Calculated properties

## GaCl₂I (space group #12), at 1.5 GPa
HSE06+D3 results
calculated energy band gap: 4.0 eV

## AlMn₂B₂ MAB phase, -1% uniaxial strain along [100]
DFT (PBEsol) results
calculated energy band gap: 0.0 eV
expt.: unstrained AlMn2B2 (Cmmm): band gap 0 eV (metallic, no gap)

## Ga₂In₃P₃As₂ (space group #44), -1% biaxial strain in the (001) plane
HISS results
calculated energy band gap: 1.7 eV

## Ni₃PtO₆ (space group #146), +3% biaxial strain in the (0001) plane
LDA+U results
calculated energy band gap: 0.4 eV